compound	symmetry	method	remark	calculated electronic band gap [eV]	measured
orthorhombic CdBeS2	Pna21	G0W0 with spin-orbit coupling	-	4.02	-
brannerite-type zinc metavanadate	C2/m	hybrid DFT (HSE06)	-	3.79	band gap 2.09 eV (powder, diffuse reflectance)
cubic ScMg3	Fm-3m	DFT (r2SCAN)	-	0.00	-
Sr3Ni3Si7	Amm2	DFT (r2SCAN)	-	0.00	-
rhombohedral K2Sn2O3	R-3m	DD-RSH-CAM with spin-orbit coupling	-	2.21	-
rhombohedral Ba15PbZr4Ti12O48	R3m	hybrid DFT (HSE06)	-	4.28	-
orthorhombic Er7PtS5	Cmcm	hybrid DFT (HSE06)	4f levels left out	0.00	-
PbSb2O6-type strontium metaantimonate	-	hybrid DFT (HSE06)	-	4.79	band gap 5.0 eV (powder, optical)
triclinic Ga3Al8BP12	P1	B3LYP	-	2.85	-
monoclinic TiTa4S10	C2/m	r2SCAN+rVV10	-	0.00	Ti0.2Ta0.8S2 (alloy): band gap 0 eV (a metal, no gap)
orthorhombic Lu2MgSe4	Pnma	hybrid DFT (HSE06)	-	2.38	-
CsYGeS4	P21	hybrid DFT (HSE06)	-	3.58	-